First-principles data

Crystal, Space group, Method, Remark, Result, measured
ordered V3Sn0.75Si0.25, Pmmm, r²SCAN, -, largest spin moment within a sphere 1.23 μB; best other order less best altermagnet -14 meV per magnetic atom, -
LaCoSb3, Pbcm, r²SCAN, -, calculated band gap with spin-orbit coupling 0.00 eV, -
ZnAl2Br8, C2/m, r²SCAN+rVV10 shifted to the HSE06 gap, -, onset of direct absorption at 1 per μm 4.79 eV; calculated onset above band gap 0.19 eV; onset of direct absorption at 10 per μm 5.03 eV; direct absorption at 589 nm 0.00 per μm; efficiency of an ideal solar cell 0.5 μm thick by direct absorption 0.0 %, -
trinickel phosphide, P42/n, r²SCAN, -, shear modulus 59.2 GPa; Young's modulus 163 GPa; Poisson ratio 0.38; density 8.06 g/cm³; hydrostatic bulk modulus 220 GPa; universal anisotropy index 0.43, "Ni3P (Fe3P type, I-4): density = 7.7 g/cm³ (298 K); Ni3P (I-4): bulk modulus = 195 GPa (295 K, synchrotron XRD in a diamond anvil cell with neon)"
LaYSb, I4/mmm, r²SCAN+rVV10, -, absorption of a small sphere in water (400 to 700 nm) 19 μm²/μm³; absorption of a small sphere in water (700 to 1350 nm) 6.9 μm²/μm³, -
K2PbSc2O6, C2/m, r²SCAN + spin-orbit coupling, -, r2SCAN gap with the coupling 2.92 eV, -
GaOF, Pmmn, r²SCAN+rVV10 shifted to the HSE06 gap, -, onset of direct absorption at 1 per μm 5.17 eV; calculated onset above band gap 0.09 eV; onset of direct absorption at 10 per μm 6.58 eV; direct absorption at 589 nm 0.00 per μm; efficiency of an ideal solar cell 0.5 μm thick by direct absorption 0.0 %, -
Fe3PdAl4, P2/m, r²SCAN, -, elastic constant (C44) 116 GPa; elastic constant (C55) 50.9 GPa; elastic constant (C66) 117 GPa; elastic constant (C15) 22.5 GPa; elastic constant (C25) -4.4 GPa; elastic constant (C35) 14.2 GPa, -
TiCoIrGe, I-4m2, r²SCAN, -, plasma frequency 2.44 eV; rms Fermi velocity 4.70 ×10⁵ m/s; resistivity times mean free path 41.4 ×10⁻¹⁶ Ω m²; lowest plasma frequency 1.64 eV; highest plasma frequency 3.53 eV; resistivity times mean free path along best axis 20.7 ×10⁻¹⁶ Ω m², -
NH4CH2O2N, Ibam, r²SCAN+rVV10, -, volume 7.6 Å³ per atom, volume = 7.86 Å³/atom (diffraction)
Ca3AlP3, Cmce, r²SCAN, -, field gradient Vzz (Al) -0.89 ×10²¹ V/m²; field gradient's asymmetry (Al) 0.71; quadrupole coupling size (Al) 3.15 MHz; highest NQR line (Al) 0.873 MHz, -
La4SiBi2, I-42d, r²SCAN+rVV10, -, net moment 0.23 μB per atom, -
SrCa2Pd9, R-3m, r²SCAN, "metallic, and in good metals electrons carry most of the heat", bulk over shear modulus 2.76; longitudinal sound speed 4.47 km/s; transverse sound speed 2.21 km/s; mean sound speed 2.48 km/s; Debye temperature 279 K; minimum lattice thermal conductivity 0.70 W/(m K), -
Cu3TiSe4, P-43m, r²SCAN, -, plasma frequency 2.13 eV; rms Fermi velocity 1.83 ×10⁵ m/s; resistivity times mean free path 21.2 ×10⁻¹⁶ Ω m², -
RhZn2, Cmcm, r²SCAN, -, resistivity times mean free path along worst axis 21.9 ×10⁻¹⁶ Ω m², -
monoclinic bismuth manganese trioxide, C2/c, r²SCAN+U shifted to the HSE06 gap, -, calculated onset above band gap 0.07 eV; onset of direct absorption at 10 per μm 2.28 eV; direct absorption at 589 nm 7.9 per μm; efficiency of an ideal solar cell 0.5 μm thick by direct absorption 27.1 %, -
Er3Au3Sb4, I-43d, r²SCAN, -, shear modulus 43.5 GPa; Young's modulus 112 GPa; Poisson ratio 0.29; density 11 g/cm³; hydrostatic bulk modulus 89.9 GPa; universal anisotropy index 0.00, -
Sm2NiGa9Ge2, P4/nmm, r²SCAN, -, volume 18.6 Å³ per atom, "volume = 18.60 Å³/atom (298 K, diffraction)"
Sc7Fe2Te2, Imm2, r²SCAN, -, net moment 0.11 μB per atom, -
ScMgZn3, Cmcm, r²SCAN, -, permittivity at 633 nm (ε1) -11; permittivity at 633 nm (ε2) 18, -
CaMgSnAs2, Cmc21, r²SCAN+rVV10, -, volume 25.8 Å³ per atom, -
SiPN3, Cc, r²SCAN shifted to the HSE06 gap, -, onset of direct absorption at 1 per μm 5.58 eV; calculated onset above band gap 0.18 eV; onset of direct absorption at 10 per μm 6.43 eV; direct absorption at 589 nm 0.00 per μm; efficiency of an ideal solar cell 0.5 μm thick by direct absorption 0.0 %, -
C13H9NO5, P-1, r²SCAN+rVV10, -, energy above hull 271 meV/atom; cohesive energy 5.31 eV/atom; density 1.59 g/cm³, -
Rb3SrNi2F9, P-3m1, HSE06, -, sizes of the largest moments within atomic spheres (Ni) 1.75 μB, -
Ca3AsCl3, Pm-3m, r²SCAN+rVV10, -, gap slope with pressure -53.6 meV/GPa; calculated gap slope with log volume 2.31 eV; calculated least direct gap slope with log volume 2.31 eV; hydrostatic bulk modulus 43.1 GPa, -
Y6CuS4, Cmcm, r²SCAN, -, plasma frequency 2.54 eV; rms Fermi velocity 3.38 ×10⁵ m/s; resistivity times mean free path 28.3 ×10⁻¹⁶ Ω m²; lowest plasma frequency 2.02 eV; highest plasma frequency 2.93 eV; resistivity times mean free path along best axis 22.1 ×10⁻¹⁶ Ω m², -
Ca2YAg2, P4/mbm, r²SCAN, -, mean Bader basin volume (Ca) 16.0 Å³; mean Bader basin volume (Y) 30.6 Å³; mean Bader basin volume (Ag) 38.1 Å³, -
Sc2MgRh3, P4/mmm, r²SCAN, -, bulk modulus 141 GPa, -
TiIrSn, Pnma, r²SCAN, -, states at the Fermi level per eV per atom of its element (Ti 3d) 0.86; states at the Fermi level per eV per atom of its element (Ir 5d) 0.47; states at the Fermi level per eV per atom of its element (Sn 5s) 0.021; states at the Fermi level per eV per atom of its element (Sn 5p) 0.22, -
Sc6SiAs2Se3, C2/m, r²SCAN, -, plasma frequency 3.99 eV; rms Fermi velocity 6.27 ×10⁵ m/s; resistivity times mean free path 20.0 ×10⁻¹⁶ Ω m²; lowest plasma frequency 3.71 eV; highest plasma frequency 4.15 eV; resistivity times mean free path along best axis 18.7 ×10⁻¹⁶ Ω m², -
Na2PdSe2, Cmc21, r²SCAN, -, mean electron mass 0.60 electron masses, -
AgCuI2Br6, P-1, HSE06, -, calculated least direct gap 0.69 eV, -